First-principles data

We ran r2SCAN+rVV10 on PbLaCsF6 in No. 143 and found that its enthalpy of formation is -3.54 eV/atom.
When HfBi2CaO6 in No. 146 is calculated with DFT-HSE06, the volume is 15.3 Å³ per atom.
When Zn2AuCaSi in No. 107 (uniaxial strain ∥ [100]: -2.4%) is calculated with HISS (remark: without LO-TO splitting), the highest-frequency Γ mode without LO–TO splitting is 340 cm⁻¹.
We ran DFT-r2SCAN on Sn2SiGe5 in Cm (+1% biaxial strain in the (001) plane) and found that its E_strain is 2.065 meV per atom and its average in-plane stress (tensile positive) is 1.276 GPa.
When Al3In4As2Sb5 in No. 160 (uniaxial strain ∥ [0001]: +1%) is calculated with DFT-r2SCAN (remark: without LO-TO splitting), the highest-frequency Γ mode without LO–TO splitting is 345 cm⁻¹.
We ran MACE-MPA-0 (machine-learned potential) on NbNiCu2 in P4mm (on the lattice of MoNiCu2) and found that its softest optical mode frequency at q = 0 (negative if unstable) is 122.7 cm⁻¹.
When AlIn3SbAs3 in No. 25 (at 2 GPa) is calculated with DFT-r2SCAN, the unit-cell parameter a is 4.288 Å, the lattice constant b is 4.265 Å, the c lattice constant is 12.12 Å, the mass density is 5.380 g/cc, the mean distance to the closest neighbouring atom is 2.587 Å and the average Sb-site bond length (4 nearest neighbors) is 2.691 Å.
When ZnPtRhMn in No. 216 is calculated with PET-OMat-S (machine-learned potential) (remark: without LO-TO splitting), the highest-frequency Γ mode without LO–TO splitting is 220 cm⁻¹.
We ran DFT-r2SCAN on TlBiSTe in R3m (remark: without LO-TO splitting) and found that its highest-frequency Γ mode without LO–TO splitting is 177 cm⁻¹.
We ran DFT-HSE06 on Sn4Si3C in No. 156 ((0001) biaxial strain, ε = +0.75%) and found that its volume is 24.5 Å³ per atom.
We ran DFT-r2SCAN on ordered Ge0.5Si4.5C in No. 25 (uniaxial strain ∥ [100]: +2.4%) and found that its unit-cell parameter a is 3.689 Å, its lattice constant b is 3.595 Å, its c lattice constant is 15.17 Å, its mass density is 2.885 g/cc, its mean distance to the closest neighbouring atom is 2.195 Å and its minimum first-shell coordination distance d_min of C is 2.009 Å.
When TlCo3Mn2 in No. 65 is calculated with DFT-PBEsol, the enthalpy of formation is 0.27 eV/atom.
When PbSi2CGe2 in No. 44 is calculated with optB88-vdW, the volume is 22.4 Å³ per atom.
When NbAg2LiSe4 in No. 111 is calculated with PBE0, the calculated band gap Eg is 2.74 eV.
We ran DSH+SOC on Au2Rb5CsBr4 in No. 12 ((001) biaxial strain, ε = -1.5%) and found that its calculated Eg^dir is 4.769 eV.
When Y2CsRbSe4 in No. 187 is calculated with PET-OMAD-S (machine-learned potential) (remark: without LO-TO splitting), the highest-frequency Γ mode without LO–TO splitting is 229 cm⁻¹.
When CoSi in Immm is calculated with vdW-DF3-opt1, the volume is 11.5 Å³ per atom.
We ran PBEsol+SOC on Ce2O2Se in No. 164 and found that its density of states N(E) averaged over approximately EF ± 0.2 eV is 2.200 states/eV per atom, its maximum spin magnetic moment on a single atom is 0.813 μB and its magnitude of the largest atomic orbital magnetic moment is 0.672 μB.
When TiWSiGe3 in No. 8 is calculated with LAK, the density of states N(E) averaged over approximately EF ± 0.2 eV is 0.302 states/eV per atom.
When In4NP3 in No. 160 is calculated with DFT-r2SCAN, the volume is 23.1 Å³ per atom.
When BiBa2KO in No. 123 (at the lattice parameters of KBa2SbO) is calculated with PBEsol0, the calculated band gap Eg is 1.32 eV.
When PtHfSr in No. 129 is calculated with DFT-PBEsol, the softest optical mode frequency at q = 0 (negative if unstable) is 65.39 cm⁻¹, the basal-plane ρe-ph at 300 K is 20.67 μΩ·cm, the phonon resistivity ρph parallel to c at T = 300 K is 169.2 μΩ·cm, the λ is 0.299 and the electron mean free path λ (300 K) is 6.631 nm.
We ran DFT-PBEsol on FeRuTiSc in No. 216 and found that its softest optical mode frequency at q = 0 (negative if unstable) is 192.1 cm⁻¹.
We ran DD-r2SCANH on CaZn2H3O3F3 in Cm and found that its calculated band gap Eg is 8.25 eV.
When RuTa5 in No. 12 (uniaxial strain ∥ [010]: +1.5%) is calculated with DFT-PBEsol, the density of states N(E) averaged over approximately EF ± 0.2 eV is 0.664 states/eV per atom, the E_strain is 2.671 meV per atom and the σ (uniaxial, tension positive) is 3.435 GPa.
We ran DFT-r2SCAN on Zn2NbTi in No. 123 and found that its enthalpy of formation is -0.20 eV/atom.
We ran r2SCAN+D3(BJ)-ATM on Pd2Ti in No. 139 and found that its enthalpy of formation is -0.65 eV/atom.
We ran vdW-DF-cx on Y2SH4 in No. 166 and found that its volume is 11.6 Å³ per atom.
We ran SevenNet-l3i5 (machine-learned potential) on Mg2SiO4 in P-3m1 (+1.2% uniaxial strain along [1-100]) and found that its volume is 10.9 Å³ per atom. Measurements on unstrained Mg2SiO4 (Pnma) find a volume of 10.37 Å³/atom (295 K, diffraction).
When α-PbO2-type SnO2 (shear strain of +1.8% between the [010] and [100] directions) is calculated with rev-vdW-DF2, the E_strain is 1.282 meV per atom and the shear stress is 1.823 GPa.
We ran HSEsol+SOC on Pd2PtHf in No. 123 and found that its density of states N(E) averaged over approximately EF ± 0.2 eV is 0.086 states/eV per atom.
We ran DFT-HSE06 on Mn2CaP2 in No. 11 (remark: doubtful: it relaxed to a cell whose proportions differ from the given one's by over 8%) and found that its maximum spin magnetic moment on a single atom is 4.548 μB. As measured, Mn2CaP2 (P-3m1) has an ordered moment of 4.2 μB (for Mn, give or take 0.5, at a low temperature, by neutron diffraction, on a single crystal).